DFT results

Experimentally, ZrS (P4/nmm) has a volume of 19.88 Å³/atom (diffraction). Within DFT-r2SCAN, ZrS (Cmcm) is found to have a volume per atom of 17.7 Å³ per atom.

TiSi2-type RuAl2 (+1.5% axial strain along [010] at fixed cross-section) was studied in DFT-HSE06, where its calculated minimum direct band gap equals 1.712 eV, its elastic strain energy equals 3.203 meV per atom and its longitudinal stress in uniaxial tension (+) or compression (−) equals 4.918 GPa.